Simulation summary

Within HSE06+D3, 2H-SnS2 (P-3m1) is found to have a mean atomic volume of 21.8 Å³/atom.
Within r²SCAN+rVV10, YZr2Sn (Fm-3m, #225) is found to have a mean atomic volume of 23.3 Å³/atom.
Within r²SCAN, Mg2HgN2 (I4/mmm, #139) is found to have a mean atomic volume of 12.9 Å³/atom.
Within r²SCAN, mercury(II) sulfide (P63mc, #186) is found to have a mean atomic volume of 26.1 Å³/atom. Measurements on HgS (F-43m) find a volume of 25.05 Å³/atom (diffraction).
NaBeAs (P63/mmc, #194) was studied in r²SCAN+rVV10, where its mean atomic volume equals 18.4 Å³/atom. Experimentally, it has a volume of 18.85 Å³/atom (diffraction).
Ac5Sn4 (Cmce) was studied in r²SCAN, where its mean atomic volume equals 37.8 Å³/atom.
Within r²SCAN, BaCa6Mg6 (R3m, #160) is found to have a mean atomic volume of 33.7 Å³/atom.
Within r²SCAN+rVV10, Li2Ca3Zn2P4 (P-3m1, #164) is found to have a mean atomic volume of 18.9 Å³/atom.
TiRhZn (P4/nmm, #129) was studied in r²SCAN, where its mean atomic volume equals 14.3 Å³/atom.
TiTa2Se4 (C2/m, #12) was studied in r²SCAN+rVV10, where its mean atomic volume equals 19.7 Å³/atom.
Within r²SCAN+U, betaII-lithium zinc orthosilicate is found to have a mean atomic volume of 10.1 Å³/atom.
Y3IrO (Cmcm, #63) was studied in vdW-DF-cx, where its mean atomic volume equals 19.8 Å³/atom.
Within r²SCAN+rVV10, Ag2CdSiSe2S2 (C2, #5) is found to have a mean atomic volume of 23.4 Å³/atom.
Within r²SCANh, In2AlP3 (I-4m2, #119) is found to have a mean atomic volume of 23.7 Å³/atom.
Within r²SCAN, CaHo2ZrN4 (I4/mmm, #139) is found to have a mean atomic volume of 13.7 Å³/atom.
Within r²SCAN, TmCrB4 (Pbam, #55) is found to have a mean atomic volume of 9.6 Å³/atom.
Tb2V2O7 (Fd-3m, #227) was studied in r²SCAN+U, where its mean atomic volume equals 11.5 Å³/atom.
Sc2AsTe (R-3m, #166) was studied in r²SCAN, where its mean atomic volume equals 22.9 Å³/atom.
Within r²SCAN, Y2AuAl (Fm-3m, #225) is found to have a mean atomic volume of 23.7 Å³/atom.
Within r²SCAN, Sr3Pd4As4 (Immm, #71) is found to have a mean atomic volume of 21.8 Å³/atom.
NaLi2ErI6 (C2, #5) was studied in r²SCAN+rVV10, where its mean atomic volume equals 34.4 Å³/atom.
NiVO4 (C2/m, #12) was studied in r²SCAN+U, where its mean atomic volume equals 11.1 Å³/atom.
Within optB86b-vdW, Mg5In3 (Fmmm, #69) is found to have a mean atomic volume of 22.7 Å³/atom.
Y3InN (Pm-3m, #221) was studied in r²SCAN, where its mean atomic volume equals 22.2 Å³/atom.